First-principles data

Q: What does r2SCAN give for ScPd6Bi [Fm-3m]?
A: The average volume per atom is 16.4 Å³ per atom.

Q: What does r2SCAN+U give for Cr2HF7 [I41md]?
A: The maximum atomic magnetic moment μ_max is 2.39 μB, the net magnetization is 0.00 T and the energy of the lowest non-ferromagnetic order relative to the ferromagnetic state is -9 meV per magnetic atom.

Task: estimate the r2SCAN+rVV10 result for ordered CsBr0.5Cl0.5 [R-3m].
Answer: ΔE_f -2.16 eV per atom

Task: estimate the r2SCAN+rVV10 result for Al1 Mn3 O8 Tl1 [R3m].
Answer: calculated density 4.72 g/cm3, ΔE vs. competing phases 44 meV per atom and cohesive energy (E_coh) 5.17 eV per atom

Q: What does r2SCAN+rVV10 give for As1 Nb2 Te2 [R-3m]?
A: The calculated density is 7.08 g/cm3, the cohesive energy (E_coh) is 4.85 eV per atom and the Fermi-level density of states is 0.551 per eV per atom.

Task: estimate the r2SCAN+U result for FeF3 [P4332].
Answer: average volume per atom 14.9 Å³ per atom
As measured, FeF3 (R-3c) has a volume of 12.98 Å³/atom (diffraction).

Task: estimate the r2SCAN result for Cs1 In1 Te2 [I4/mcm].
Answer: bulk modulus B_0 16 GPa

Q: What does r2SCAN give for Eu2 Si3 Zn1 [P6/mmm]?
A: The bulk modulus B_0 is 68 GPa.